{"formula": "Eu1 Ga1 Si1 Zn2", "sg": "I4mm, no. 107", "xc": "TM", "average volume per atom [Å³/atom]": 17.8}
{"formula": "Hg1 S2 Sn1", "sg": "P3m1, no. 156", "case": "+1% uniaxial strain along [11-20]", "xc": "r2SCAN meta-GGA", "remark": "doubtful: it relaxed to a cell whose proportions differ from the given one's by over 8%", "average volume per atom [Å³/atom]": 28.2}
{"formula": "Hf3 Sb1", "sg": "Pm-3n, no. 223", "xc": "r2SCAN+D3(BJ)", "average volume per atom [Å³/atom]": 21.0}
{"formula": "ordered AuGaS₀.₅Se₁.₅", "sg": "C2, no. 5", "xc": "HSEsol", "average volume per atom [Å³/atom]": 22.7}
{"formula": "Ag1 La2 Si1", "sg": "Pmmm, no. 47", "xc": "MS-B86bl", "average volume per atom [Å³/atom]": 26.3}
{"formula": "ordered Ga₀.₅In₀.₅As₀.₅P₀.₂₅Sb₀.₂₅", "sg": "P2, no. 3", "xc": "TPSSh", "average volume per atom [Å³/atom]": 26.5}
{"formula": "Cd1 Cu1 Hf1", "sg": "P4/nmm, no. 129", "xc": "AM05", "average volume per atom [Å³/atom]": 18.1}
{"formula": "WRu3", "sg": "P4/mmm", "xc": "rev-vdW-DF2", "average volume per atom [Å³/atom]": 14.2}
{"formula": "Ag2 Ba1 S3 Se1 Si1", "sg": "Cm, no. 8", "xc": "r2SCAN meta-GGA", "average volume per atom [Å³/atom]": 23.9}
{"formula": "Cu4 Mg2 Pt1 Rh1", "sg": "I4/mmm, no. 139", "xc": "DFT (PBEsol)", "average volume per atom [Å³/atom]": 13.2}
{"formula": "ordered BaLuAgSe₀.₅S₂.₅", "sg": "Cm, no. 8", "xc": "r2SCAN meta-GGA", "average volume per atom [Å³/atom]": 24.6}
{"formula": "monoclinic arsenic(III) telluride", "xc": "rVV10", "average volume per atom [Å³/atom]": 30.4, "experiment": "volume 28.35 Å³/atom (300 K, diffraction)"}
{"formula": "Ag1 La1 Sb2", "sg": "P4/nmm, no. 129", "xc": "r2SCAN+SOC", "average volume per atom [Å³/atom]": 26.9}
{"formula": "Al1 O3 Sb1", "sg": "R3m, no. 160", "xc": "r2SCAN meta-GGA", "average volume per atom [Å³/atom]": 11.3}
{"formula": "O2 Y1", "sg": "P-1, no. 2", "xc": "r2SCAN+rVV10+SOC", "average volume per atom [Å³/atom]": 13.3, "experiment": "O2 Y1 (P21/c): volume 17.16 Å³/atom (diffraction)"}
{"formula": "ordered Hf₀.₅Ti₀.₅O₂", "sg": "I4₁/amd, no. 141", "xc": "r2SCAN meta-GGA", "average volume per atom [Å³/atom]": 12.1}
{"formula": "Cd1 La2 O6 V1", "sg": "R-3, no. 148", "xc": "PET-OMat-S (machine-learned potential)", "average volume per atom [Å³/atom]": 13.7}
{"formula": "As3 Cd2 P1 Pb1 Si1", "sg": "P1, no. 1", "xc": "DFT (PBEsol)", "average volume per atom [Å³/atom]": 25.7}
{"formula": "Al3 Se1 Te2", "sg": "C2/m, no. 12", "xc": "DFT-LDA", "average volume per atom [Å³/atom]": 22.5}
{"formula": "ordered Sc₀.₂₅In₀.₂₅Al₀.₅N", "sg": "P-4m2, no. 115", "case": "+0.8% biaxial strain in the (001) plane", "xc": "HSE06 hybrid DFT", "average volume per atom [Å³/atom]": 12.6}
{"formula": "Ag2HgZrTe4", "sg": "I-42m", "xc": "r2SCAN50", "average volume per atom [Å³/atom]": 33.7}
{"formula": "Cu6SnMoSe4S4", "sg": "Imm2", "xc": "r2SCAN meta-GGA", "average volume per atom [Å³/atom]": 21.0}
{"formula": "Al1 B3 P2 Sb2", "sg": "Cmm2, no. 35", "xc": "DFT-LDA", "average volume per atom [Å³/atom]": 16.4}
{"formula": "Ca1 Li2 S1 Si1 Te3", "sg": "Cm, no. 8", "xc": "HSE06 hybrid DFT", "average volume per atom [Å³/atom]": 26.7}